Simulation summary

compound, space group, method, result, lab value
monoclinic Sb4O5Br2, "P21/c, No. 14", HSE06, computed band gap 3.25 eV, "band gap = 3.4 eV (powder, UV-vis absorption edge)"
orthorhombic NbInSb, "Fddd, No. 70", r²SCAN, reflectance (450 nm) 53 %; reflectance (550 nm) 51 %; reflectance (633 nm) 53 %; reflectance (650 nm) 52 %, -
cubic IrGe2, "Fm-3m, No. 225", r²SCAN, shear modulus 25.1 GPa; Young's modulus 71.5 GPa; Poisson ratio 0.42; density 10.8 g/cm³; hydrostatic bulk modulus 157 GPa; universal anisotropy index 0.06, -
tetragonal CsAgI2, "I4/mcm, No. 140", r2SCAN shifted to the HSE06 gap + SOC, onset of direct absorption at 1 per μm 3.62 eV; computed onset above band gap 0.13 eV; onset of direct absorption at 10 per μm 4.50 eV; direct absorption at 589 nm 0.00 per μm; efficiency of an ideal solar cell 0.5 μm thick by direct absorption 0.9 %, -